Computed values

At the PBEsol level, Al₂LuO₆Sc in P3̄m1, #164 (with the lattice vectors of YLuAl₂O₆) shows a calculated direct gap E_g,dir of 3.634 eV.

At the WC level, SrTi2GeO6 in P4/mmm (at 2 GPa) shows a calculated direct gap E_g,dir of 2.181 eV.

According to PBEsol, GeO₆Si₂ in C222, #21 (+2% axial strain in the [010] direction) has a calculated direct gap E_g,dir of 4.615 eV.

At the r2SCAN level, GeLi₂PbSe₄ in I4̄, #82 shows a calculated direct gap E_g,dir of 1.442 eV.

At the LDA level, anti-Ruddlesden-Popper Ca₄OP₂ (+2.25% biaxial strain parallel to (110), zero out-of-plane strain) shows a calculated direct gap E_g,dir of 1.320 eV.

At the HSE06@PBE level, a 2D form of MoSTe (uniaxial strain ε_xx = +1%, x ∥ shortest lattice vector) shows a calculated direct gap E_g,dir of 1.813 eV.

According to LAK, Ge₃Si in P3m1, #156 has a calculated direct gap E_g,dir of 0.606 eV.

At the LDA level, AlAs₃GaIn in P6₃mc, #186 (remark: doubtful: the gap is so narrow that the bands may be crossed or inverted) shows a calculated direct gap E_g,dir of 0.048 eV.

According to HSEsol, cubic CaTiO3 in Pm-3m (+1% biaxial strain in the (001) plane) has a calculated direct gap E_g,dir of 3.762 eV. In experiments on unstrained CaTiO3 (orthorhombic perovskite, Pnma), the smallest direct gap is 3.5 eV (Gamma-Gamma, approximate).

According to rev-vdW-DF2, AlAsBN in P6̄m2, #187 (with the lattice vectors of AlBNP) (remark: doubtful: the gap is so narrow that the bands may be crossed or inverted) has a calculated direct gap E_g,dir of 0.373 eV.

According to PBE, MgSe₂Zn in P3m1, #156 has a calculated direct gap E_g,dir of 1.569 eV.

According to GW (G0W0 from PBE), Al₂GaN₃ in P3m1, #156 has a calculated direct gap E_g,dir of 4.214 eV. In the lab, Al2GaN3 (alloy, P63mc) shows a band gap of 4.87 eV (film, optical transmittance and reflectance).